DFT results

A two-dimensional crystal of S3 Se1 W2 was studied in RPBE (remark: doubtful), where its EA equals 3.76 eV.

Ni1 Si1 (space group Pmmn, no. 59) was studied in DFT (PBE), where its formation energy from the elements equals -0.46 eV atom⁻¹. Experimentally, Ni1 Si1 (Pnma) has a formation enthalpy of -89.6 kJ/mol (298 K).

C5 Si3 Ti2 (space group P3m1, no. 156) (under uniaxial strain of -0.5% in the [0001] direction) was studied in hybrid DFT (HSE06), where its calculated minimum vertical band gap equals 2.122 eV.

Ag4 In2 Sb1 Sn1 (space group Pmm2, no. 25) (under 4.5 GPa pressure) was studied in DFT (PBE), where its unit-cell edge length a equals 4.561 Å, its lattice constant b equals 6.010 Å, its lattice parameter c equals 6.179 Å, its mass per unit volume equals 8.838 g/cm³, its average nearest-neighbor distance equals 2.905 Å and its distance from tin to the closest atom in its first coordination shell equals 2.918 Å.

tetragonal BaO2 (space group I4/mmm) was studied in GW (G0W0@PBEsol), where its calculated bandgap energy equals 4.00 eV.

GaAlO3 (space group Cm) (-3% biaxial strain in the (010) plane) was studied in DFT (PBE) (remark: doubtful), where its m_h* (harmonic average over directions) equals 0.996 m₀.

Al1 C1 Ta1 Zr1 (space group P-3m1, no. 164) was studied in DFT-LDA, where its D(E) averaged from about 0.4 eV below to about 0.4 eV above E_F equals 0.355 states/eV per atom.

As4 Ga1 Sb3 (space group R3m, no. 160) was studied in MACE-MPA-0 (machine-learned potential) (remark: without LO-TO splitting), where its highest phonon wavenumber at q = 0 (without LO–TO splitting) equals 228 cm-1.

SrCuOS (space group Pmmm) was studied in DFT (PBE), where its formation energy from the elements equals -1.19 eV atom⁻¹.

Within DFT (PBEsol), Ge1 N4 Si2 (space group Imma, no. 74) (biaxially strained by -0.8% in the (001) plane) is found to have a unit-cell edge length a of 5.539 Å, a lattice constant b of 5.559 Å, a lattice parameter c of 7.962 Å, a mass per unit volume of 5.007 g/cm³, an average nearest-neighbor distance of 1.821 Å and a distance from germanium to the closest atom in its first coordination shell of 1.946 Å.

Pt3 S8 V1 (space group P2/m, no. 10) was studied in PBE+D3(BJ), where its mass per unit volume equals 7.084 g/cm³, its average nearest-neighbor distance equals 2.383 Å, its unit-cell edge length a equals 4.916 Å, its lattice constant b equals 3.503 Å, its lattice parameter c equals 12.15 Å and its conventional-cell β equals 90.01 °.

Within DFT (PBEsol), HfNbZr2O8 (space group I-42m) is found to have a formation energy from the elements of -3.24 eV atom⁻¹.

Within DFT-LDA, WN (space group P63mc) is found to have a B_0 of 335 GPa. As measured, WN (P-6m2) has a bulk modulus of 383 GPa.

Within MACE-MPA-0 (machine-learned potential), Ba1 Ca1 O6 Zr2 (space group Cmcm, no. 63) is found to have an atomic volume of 14.5 Å3/atom.

Al1 Ir1 Ru1 Ti1 (space group P4mm, no. 99) (under uniaxial strain of +1% in the [110] direction) was studied in DFT (PBEsol), where its strain averaged over the two transverse directions equals -0.244 %.

Within DFT (PBEsol), Cu is found to have a transverse wave speed c_T in a polycrystalline solid of 2.512 km/s and a Debye temperature derived from elastic moduli of 373.6 K. When it is measured, the transverse speed of sound is 2270 m/s (298 K, rolled) and the Debye temperature is 315 K (fcc, 298 K).

Within DFT (PBE), rock salt TaC (space group Fm-3m, no. 225) is found to have a B_0 of 326 GPa. In the lab, it shows a bulk modulus of 330 GPa (298 K, isothermal).

willemite-II Si3N4 (under 15 GPa pressure) was studied in DFT (r2SCAN), where its calculated minimum vertical band gap equals 5.091 eV. Experiment gives Si3N4 (Fd-3m) at ambient pressure a band gap of 4.85 eV (powder, soft X-ray emission and absorption).

Within DFT (PBE), C2 Hf1 Ta1 (space group P4/mmm, no. 123) (under 20 GPa pressure) is found to have a volume strain ε_V of -6.053 %.

Ge1 Hf3 O8 (space group Amm2, no. 38) was studied in MACE-MPA-0 (machine-learned potential), where its energy relative to the Pmmm ordering equals -8.551 meV/atom.

S8 Sn1 Ti3 (space group P-4, no. 81) was studied in DFT (PBEsol), where its atomic volume equals 24.7 Å3/atom.

Within DFT (PBEsol), LiIn (space group Pm-3m) is found to have a D(E) averaged from about 0.2 eV below to about 0.2 eV above E_F of 0.292 states/eV per atom and a mean Fermi speed of 12.38 10⁵ m/s.

Sc2Sb2SeTe5 (space group Pm) was studied in PBE+D3(BJ), where its mean Sc-site bond distance (CN = 6) equals 2.876 Å.

Within DFT (r2SCAN), Co1 Hf4 Ir3 Sb4 (space group P-43m, no. 215) is found to have an electron effective mass m* of 1.71 m₀.

Within PET-OMat-S (machine-learned potential), VRu2NbO8 (space group Pm) is found to have an atomic volume of 11.1 Å3/atom.

Al3 As2 Ga2 P3 (space group Cm, no. 8) was studied in DFT-LDA, where its m_h* (harmonic average over directions) equals 0.241 m₀.

Bi1 O6 V1 Zn2 (space group P-1, no. 2) was studied in PBE+U, where its total magnetic moment per atom equals 0.00 μ_B/atom.

Within DFT (PBEsol), Ag1 Sb1 Se2 (space group P4/mmm, no. 123) (under uniaxial strain of +1.5% in the [110] direction) is found to have an atomic volume of 22.8 Å3/atom.

S (space group P3_121, no. 152) was studied in hybrid DFT (HSE06), where its calculated bandgap energy equals 2.95 eV. Experimentally, S (Fddd) has a band gap of 2.5 eV.

Within PBEsol+D3(BJ), Cd1 Mg1 S4 Zn2 (space group Pm, no. 6) (biaxially strained by +3% in the (001) plane) is found to have an electron effective mass m* of 0.16 m₀.

Within DFT (r2SCAN), Al3 Co1 Ni2 (space group P4/mmm, no. 123) (biaxially strained by +2% in the (001) plane) is found to have a D(E) averaged from about 0.4 eV below to about 0.4 eV above E_F of 0.398 states/eV per atom, a spin polarization P close to the Fermi level of 3.57 % and a largest on-site spin moment of 0.770 μ_B.

Ag2 Au5 (space group R-3m, no. 166) was studied in PET-OMAD-S (machine-learned potential), where its shear modulus (VRH average) equals 26.77 GPa, its Young's modulus (Voigt–Reuss–Hill average) equals 75.70 GPa, its stiffness matrix element C11 equals 191.6 GPa, its stiffness matrix element C12 equals 132.6 GPa, its stiffness matrix element C13 equals 119.1 GPa and its stiffness matrix element C33 equals 197.3 GPa.